Computed values

rVV10 gives GeSbTe3 [#160] a lattice constant a of 4.213 Å, a lattice constant c of 31.04 Å, a density of 6.026 g/cm³ and a mean distance to the nearest neighbour of 2.995 Å. r²SCAN+D3(BJ) predicts that 3R-molybdenum(IV) sulfide [#160] (ε_[0001] = +3%, uniaxial) has a lattice constant a of 3.168 Å, a lattice constant c of 18.95 Å, a density of 4.841 g/cm³, a mean distance to the nearest neighbour of 2.402 Å, a shortest distance from Mo to its first shell of neighbours of 2.401 Å and a longest distance from Mo to its first shell of neighbours of 2.402 Å. Experiment gives unstrained MoS2 (3R, R3m) a = 3.16, c = 18.33 Å and a density of 5.0098 g/cm³ (single crystal). r2SCAN predicts that NbRh [#123] has a lattice constant a of 2.850 Å, a lattice constant c of 3.850 Å, a density of 10.40 g/cm³, a mean distance to the nearest neighbour of 2.787 Å, a shortest distance from Rh to its first shell of neighbours of 2.787 Å and a longest distance from Rh to its first shell of neighbours of 2.850 Å. In the lab, it shows a = 2.842, c = 3.809 Å (diffraction). rVV10 gives Ir4S3OCl4 [#156] a lattice constant a of 6.881 Å, a lattice constant c of 5.576 Å, a density of 7.428 g/cm³ and a mean distance to the nearest neighbour of 2.315 Å. r2SCAN gives La2Rh4NiPdB2 [#139] (ε_[001] = -3%, uniaxial) a lattice constant a of 6.085 Å, a lattice constant c of 8.148 Å, a density of 9.646 g/cm³, a mean distance to the nearest neighbour of 2.251 Å, a shortest distance from Ni to its first shell of neighbours of 1.948 Å and a longest distance from Ni to its first shell of neighbours of 1.948 Å. r2SCAN gives dimagnesium silicide (Mg2Si) [#225] ((111)-plane biaxial strain: -2%) a lattice constant a of 6.261 Å, a density of 2.076 g/cm³, a mean distance to the nearest neighbour of 2.697 Å, a shortest distance from Si to its first shell of neighbours of 2.697 Å, a longest distance from Si to its first shell of neighbours of 2.754 Å and a strain normal to the (111) plane of 0.824 %. Measurements on unstrained Mg2Si (antifluorite, Fm-3m) find a density of 2 g/cm³. Measurements on unstrained Mg2Si (β, cubic, Fm-3m) find a = 6.351 Å (precipitate phase in Al-Mg-Si alloys). r2SCAN gives hexagonal hafnium diboride (ε_[11-20] = +1.5%, uniaxial) a lattice constant a of 3.146 Å, a lattice constant c of 3.467 Å, a density of 11.09 g/cm³, a mean distance to the nearest neighbour of 2.040 Å, a shortest distance from B to its first shell of neighbours of 1.807 Å and a longest distance from B to its first shell of neighbours of 1.832 Å. In the lab, unstrained HfB2 (P6/mmm) shows a density of 11.01 g/cm³. In the lab, unstrained HfB2 (hexagonal, P6/mmm) shows a = 3.141 Å. r2SCAN predicts that ScInN2 [I41/amd] has a lattice constant a of 4.604 Å, a lattice constant c of 9.136 Å, a density of 6.440 g/cm³, a mean distance to the nearest neighbour of 2.249 Å, a shortest distance from Sc to its first shell of neighbours of 2.231 Å and a longest distance from Sc to its first shell of neighbours of 2.303 Å. r2SCAN gives Mg3Au4Zn [#123] a lattice constant a of 3.234 Å, a lattice constant c of 13.02 Å, a density of 11.29 g/cm³ and a mean distance to the nearest neighbour of 2.796 Å. r2SCAN predicts that Rh3Ag2Sb [P-3m1] (+2.4% biaxial strain in the (0001) plane) has a lattice constant a of 4.576 Å, a lattice constant c of 5.397 Å, a density of 10.96 g/cm³, a mean distance to the nearest neighbour of 2.693 Å, a shortest distance from Ag to its first shell of neighbours of 2.690 Å and a longest distance from Ag to its first shell of neighbours of 3.295 Å. PBEsol predicts that B2NP [#115] ((001)-plane biaxial strain: +1.6%) has a lattice constant a of 2.932 Å, a lattice constant c of 4.103 Å, a density of 3.135 g/cm³, a mean distance to the nearest neighbour of 1.744 Å, a shortest distance from N to its first shell of neighbours of 1.694 Å and a longest distance from N to its first shell of neighbours of 1.694 Å. r2SCAN predicts that LaOsSi3 [#107] has a lattice constant a of 4.283 Å, a lattice constant c of 10.01 Å, a density of 7.479 g/cm³ and a mean distance to the nearest neighbour of 2.522 Å.